DFT results

| formula | symmetry | system | functional | computed VBM–CBM gap [eV] | observed |
|---|---|---|---|---|---|
| orthorhombic perovskite barium titanate | - | +1.5% [100] uniaxial strain | GW (G0W0 from PBE) | 3.8 | unstrained BaTiO3 (P4mm): band gap 3.4 eV |
| Ge1 O4 Ti1 | Pmn21 | at the lattice parameters of GeSiO4 | LDA | 2.2 | - |
| antimony trisulfide (Sb2S3) | - | atomically thin sheet, -0.75% in-plane biaxial strain | PBEsol | 1.2 | - |
| tungsten disulfide (WS2) | P63/mmc | -1.2% [11-20] uniaxial strain | B3PW91 | 1.9 | unstrained WS2 (P63/mmc): band gap 1.49 eV (scanning tunnelling spectroscopy) |
| Li1 Na3 S4 | P-3m1 | +2.4% equibiaxial strain in (0001), other strain components zero | vdW-DF-cx | 1.4 | - |
| ZnGePAs | P3m1 | - | HSE06 | 0.0 | - |
| Bi4 Ge1 Sn1 Te8 | - | atomically thin sheet | r2SCAN | 0.9 | - |
| half-Heusler niobium iron antimonide | - | - | GW (G0W0 from PBE) | 0.3 | band gap 0.41 eV (room-temperature FTIR reflectance) |
| w-BN | P63mc | +1% biaxial strain in the (10-10) plane | mBJ | 6.7 | unstrained BN (hexagonal, P63/mmc): band gap 5.8 eV (298 K) |
| lithium tetraiodogallate (LiGaI4) | - | atomically thin sheet | PW91 | 0.8 | - |
| As1 Br1 Zn2 | P2 | - | HSE06@PBE | 1.2 | - |
| As1 Bi1 O6 Sr2 | I4/m | -4.5% equibiaxial strain in (001), other strain components zero | HSE06@PBE | 3.0 | - |
| Hg2 Te3 Zn1 | Imm2 | (010) in-plane biaxial strain of -0.75% | LDA | 0.0 | - |
| La2 Mg1 O4 | I4/mmm | +0.75% shear deformation between [110] and [001] | r2SCAN+D4 | 2.9 | - |
| Ba4SrSn5O15 | P4/mmm | - | HSE06@PBE | 2.6 | - |
| Hf1 O9 Pb3 Ti2 | P-3m1 | - | HSEsol | 3.3 | - |